crystal; symmetry; system; method; remark; result; experimental value
ordered In₀.₂Ga₀.₈Sb; R3m, no. 160; -; HSE12s; -; calculated band gap 0.49 eV; -
AlGa₂Pd₂Y; P-3m1, no. 164; on the lattice of YPd2ZnGa2; DFT (LDA); -; density of states within about 0.2 eV of the Fermi level 0.483 states/eV per atom; -
ordered In₀.₈Al₀.₂N; Imm2, no. 44; -1.2% uniaxial strain along [010]; GFN1-xTB (tight binding); without LO-TO splitting; highest zone-center phonon frequency 485 cm⁻¹; -
ordered Sn₀.₅Si₀.₅HfO₄; Cmmm, no. 65; -; DFT-PBEsol; without LO-TO splitting; highest zone-center phonon frequency 802 cm⁻¹; -
aluminum nitride (AlN); F-43m, no. 216; -0.75% uniaxial strain along [111]; DFT-PBEsol; -; volume 10.4 Å³ per atom; unstrained AlN (P63mc): volume 10.43 Å³/atom (diffraction)
Hf₃Se₂; I4/mmm, no. 139; +0.5% uniaxial strain along [110]; r2SCAN+D3(BJ); -; "lattice constant a 3.544 Å; lattice constant c 16.77 Å; density 10.93 g/cm³; mean distance to the nearest neighbour 2.735 Å; shortest distance from Se to its first shell of neighbours 2.707 Å; longest distance from Se to its first shell of neighbours 2.845 Å"; -
Cd2ZnSeTe2; I-4m2; -; LAK; -; mean electron effective mass 0.10 electron masses; -
O₄SnZr; Cmmm, no. 65; at 2 GPa; HISS; -; calculated band gap 5.10 eV; -
RbNbSe3; Cmc21; on the lattice of RbNbS3; r2SCAN-L; -; density of states within about 0.2 eV of the Fermi level 0.238 states/eV per atom; -
ErPt5; P6/mmm; -; DFT-r2SCAN; doubtful; density of states within about 0.2 eV of the Fermi level 1.180 states/eV per atom; -
Sr6STeSe4; C2/m; -; AM05; -; hole mass (harmonic mean over directions) 0.431 m_e; -
V; P6/mmm; -; SCAN+rVV10; -; "density of states within about 0.2 eV of the Fermi level 1.141 states/eV per atom; mean Fermi velocity 3.578 10⁵ m/s"; -